PBE+D3 run on Ga5AlP6 (Cm, no. 8), -3% uniaxial strain along [010] finished: theoretical bandgap energy = 1.39 eV
r2SCAN run on MgCdZn2O4 (P3m1, no. 156), +2.25% biaxial strain in the (0001) plane, other dimensions held finished: theoretical bandgap energy = 0.47 eV
PBE run on Sb2Se2Te, sheet, +1.5% biaxial strain in its plane finished: theoretical bandgap energy = 0.54 eV
HSE06 run on Ba2ZrTiO6 (P4/mmm, no. 123), at 16 GPa finished: theoretical bandgap energy = 3.49 eV; vs experiment: Ba2ZrTiO6 (alloy, Pm-3m) at ambient pressure: band gap 3.3 eV (diffuse reflectance)
AM05 run on delta-WN (P-6m2), +3.6% uniaxial strain along [1-100] finished: theoretical bandgap energy = 0.00 eV
r2SCAN run on CuPt-ordered GaAlAs2 (R3m) finished: theoretical bandgap energy = 1.34 eV
GW (G0W0@PBE) run on ordered AlSb0.5As0.5 (P-4m2, no. 115) finished: theoretical bandgap energy = 1.34 eV
r2SCAN run on delafossite copper indium oxide finished: theoretical bandgap energy = 0.68 eV
PBE+D3(BJ) run on MgCdZnO3 (P3m1, no. 156) (remark: doubtful: the gap is so narrow that the bands may be crossed or inverted) finished: theoretical bandgap energy = 0.12 eV
r2SCAN run on ordered Hf0.375Ti0.625Si (Pmm2, no. 25), at 20 GPa finished: theoretical bandgap energy = 0.00 eV
LDA run on Sc3InGaN5 (R3m) finished: theoretical bandgap energy = 1.01 eV
PBE0@PBE run on In2AsPO8 (C2, no. 5) finished: theoretical bandgap energy = 4.58 eV
GW (G0W0@PBE) run on zincblende Si0.5Ge0.5, -0.75% biaxial strain in the (001) plane finished: theoretical bandgap energy = 0.94 eV; vs experiment: Si0.5Ge0.5 (alloy, amorphous): optical gap 1.43 eV (film, hydrogenated a-Si,Ge:H, about 50 at.% Ge, magnetron sputtered, Tauc plot)
HSE06@PBE run on wurtzite magnesium telluride finished: theoretical bandgap energy = 3.28 eV; vs experiment: band gap 3.49 eV (β, wurtzite, direct)
HSE06@PBE run on defect chalcopyrite HgGa2Se4 (I-4) finished: theoretical bandgap energy = 1.78 eV; vs experiment: band gap 1.95 eV (defect chalcopyrite, 298 K)
r2SCAN0 run on Sc2SeTe2 (R3m, no. 160) finished: theoretical bandgap energy = 2.03 eV
PBEsol run on TiSi2O6 (C2, no. 5), -0.5% biaxial strain in the (100) plane finished: theoretical bandgap energy = 4.28 eV
PBEsol run on AgCu5Sn2 (Pmm2, no. 25), +1.6% biaxial strain in the (001) plane, other dimensions held finished: theoretical bandgap energy = 0.00 eV
PBEsol run on NaSnS2 (Imma, no. 74) finished: theoretical bandgap energy = 0.00 eV
GW (G0W0@PBE) run on Mg2OsH6 (Fm-3m, no. 225) finished: theoretical bandgap energy = 4.67 eV
HSE06@PBE run on PbSi9 (I-4) finished: theoretical bandgap energy = 1.00 eV
r2SCAN run on TaCrN2 (P3m1, no. 156) finished: theoretical bandgap energy = 0.00 eV
WC run on Zr4CAs4 (I4/mmm, no. 139), +4.5% biaxial strain in the (001) plane finished: theoretical bandgap energy = 0.00 eV
HSE06@PBE run on ordered Ge0.25Si0.75O2 (C2/m, no. 12), +1% uniaxial strain along [001] finished: theoretical bandgap energy = 6.19 eV
GW (G0W0@PBEsol) run on ordered Ti0.5Zr0.5O2 (Pmmn, no. 59) finished: theoretical bandgap energy = 3.82 eV; vs experiment: Ti0.5Zr0.5O2 (alloy, Pbcn): band gap 3.65 eV (diffuse reflectance at room temperature)
HSE06@PBE run on BeAl2S4, two-dimensional crystal finished: theoretical bandgap energy = 2.77 eV
PBE run on LiCuAg6O4 (C2), -2% biaxial strain in the (010) plane (remark: doubtful: the gap is so narrow that the bands may be crossed or inverted) finished: theoretical bandgap energy = 0.03 eV
HSE06@PBE run on Mg3CdHg4O8 (Pm, no. 6) finished: theoretical bandgap energy = 0.66 eV
RPBE run on Ti2MnIr (P4/mmm, no. 123), on the lattice of Ti2MnCo finished: theoretical bandgap energy = 0.00 eV
GW (G0W0@LDA) run on wurtzite AlN (P63mc) finished: theoretical bandgap energy = 5.92 eV; vs experiment: band gap 6.28 eV
PBE run on WMo2 (P-3m1), +1.5% uniaxial strain along [0001] finished: theoretical bandgap energy = 0.00 eV
HSEsol run on YSc2InN4 (I-4m2, no. 119), +1.5% biaxial strain in the (001) plane, other dimensions held finished: theoretical bandgap energy = 1.80 eV